Computed values

Formula & Symmetry & System & Theory & Result & measured \\
\hline
InAg & #12 & -1.5% biaxial strain parallel to (001) & LDA (VWN) & mean density of states in a window of roughly ±0.2 eV centred on EF 0.299 states/eV per atom; mean Fermi speed 12.23 10⁵ m/s & - \\
CaHCl (calcium hydride chloride) & #194 & - & PBE & enthalpy of formation -1.45 eV per atom & CaHCl (P4/nmm): formation enthalpy -504.2 kJ/mol, or -1.742 eV per atom (at 298 K) \\
PbGe15 & P3m1 & - & r2SCAN & enthalpy of formation 0.08 eV per atom & - \\
NiFe & P4mm & - & PBE & volume per atom 11.3 Å3/atom & NiFe (P4/mmm): volume 11.49 Å³/atom (diffraction) \\